Calculated properties

According to rVV10, C4H8N3O4P (P1) (remark: doubtful) has a m_e* of 4.73 m₀.

Experimentally, WSnO4 (Pnna) has a = 5.627, b = 11.649, c = 4.997 Å (diffraction, on the paper's own axes). According to HSE06, orthorhombic WSnO₄ has a cell length a of 5.636 Å, a unit cell dimension b of 11.73 Å, a unit-cell edge length c of 5.028 Å, a density ρ of 7.323 g/cm3, a mean nearest-neighbour distance of 1.890 Å and a distance from tin to the closest atom in its first coordination shell of 2.187 Å.

At the HISS level, Sr₂ZrHfO₆ (Fm3̄m, #225) (on the lattice of Sr2ZrTiO6) (remark: doubtful) shows a directionally averaged hole effective mass (harmonic mean) of 1.141 m₀.

According to PBEsol, VAg₈ (I4/mmm, #139) (on the lattice of VPt8) has a R(589 nm) of 72.15 %, a RI at 589 nm of 1.992, a k (589 nm) of 4.433, a RI at 193 nm of 1.115 and a k (193 nm) of 1.717.

At the r2SCAN+D3(BJ) level, C₄H₅N₃S (P1̄, #2) (remark: doubtful) shows a directionally averaged hole effective mass (harmonic mean) of 4.219 m₀.

According to PBEsol+DMFT, PdTa₂O₆ (P4̄2₁m, #113) has a calculated bandgap of 1.74 eV.

At the TM level, Sn₂Ta₂Se₇Te (Pm, #6) shows a DOS near E_F (about ±0.4 eV) of 0.396 states/eV per atom.

At the LDA level, Hf2NbS3Te3 (P3m1) (remark: doubtful: it includes the strain energy of another functional's geometry) shows a formation energy of -1.06 eV per atom.

At the PET-MAD-S 1.6 (machine-learned potential) level, Ta₇VC₄ (Pm, #6) shows a Voigt–Reuss–Hill shear modulus of 133.5 GPa, an E_Hill of 340.0 GPa, a Poisson's ratio ν_H in the Hill approximation of 0.273, a longitudinal sound speed in the polycrystalline material of 5.508 km/s, a speed of sound (shear waves, polycrystal) of 3.077 km/s and a Debye temperature from elastic wave velocities of 429.4 K.

According to r2SCAN+rVV10, W₂Mo₂Se₃Te₅ (P3m1, #156) (-3% biaxial strain in the (0001) plane) has a cell length a of 3.351 Å, a unit-cell edge length c of 28.00 Å, a density ρ of 8.747 g/cm3, a mean nearest-neighbour distance of 2.616 Å, a distance from tungsten to the closest atom in its first coordination shell of 2.535 Å and a longest W–neighbour distance in the first coordination sphere of 2.706 Å.

According to PBEsol, Zr₅CdPb₃ (P6₃/mcm, #193) (+0.5% biaxial strain in the (0001) plane) has a DOS near E_F (about ±0.4 eV) of 0.758 states/eV per atom, an energy difference ΔE with respect to the unstrained lattice of 0.637 meV per atom and an avg. in-plane stress (+ = tension) of 1.261 GPa.

According to rMS-RPBEl, AcAgSO₆ (P312, #149) has a volume of 13.5 Å3/atom.

According to rev-vdW-DF2, Hf₂Zr₂SSe₇ (P3m1, #156) (on the lattice of Hf2Ti2SSe7) has a mean nearest-neighbour distance of 2.633 Å and a Zr-site bond length averaged over the 6 nearest neighbours of 2.659 Å.

According to rMS-RPBEl, Mg5Zn (Amm2) (+3% biaxial strain in the (100) plane) has a DOS near E_F (about ±0.2 eV) of 0.334 states/eV per atom.

According to HISS, Co₃Cu₂ (R3̄m, #166) has a total magnetic moment per atom of 1.13 μ_B/atom.

According to HSE06, YMnC (P42/mmc) (remark: not the ground state; doubtful) has a bulk elastic modulus of 93 GPa.

According to PET-MAD-S 1.6 (machine-learned potential), TiC (P6̄m2, #187) has an energy relative to the rock-salt phase of 710.2 meV per atom.

According to r2SCAN, Sc2CoIn8 (P4/mmm) has a formation energy of -0.30 eV per atom.

At the rev-vdW-DF2 level, Ca₂MnI₆ (P3̄1m, #162) (at 0.5 GPa) shows a cell length a of 7.468 Å, a unit-cell edge length c of 6.819 Å, a density ρ of 4.520 g/cm3, a mean nearest-neighbour distance of 2.960 Å, a distance from iodine to the closest atom in its first coordination shell of 2.921 Å and a longest I–neighbour distance in the first coordination sphere of 3.097 Å.

At the r2SCAN level, TaNb₃AsP₃ (Cm, #8) (-4.5% biaxial strain in the (001) plane) shows a volume of 15.4 Å3/atom.

According to rSCAN, K₂MnF₄ (I4/mmm, #139) has a total magnetic moment per atom of 0.71 μ_B/atom.

At the r2SCAN level, Al₂Se₃S₂ (Cm, #8) shows a directionally averaged hole effective mass (harmonic mean) of 2.423 m₀.

According to r2SCAN, La4Co2ZnCd2 (Pm) has a distance from cadmium to the closest atom in its first coordination shell of 3.001 Å and a longest Cd–neighbour distance in the first coordination sphere of 3.486 Å.

At the r2SCAN level, HfZr5GaSb2 (Amm2) (-3% biaxial strain in the (001) plane) shows a volume of 21.1 Å3/atom.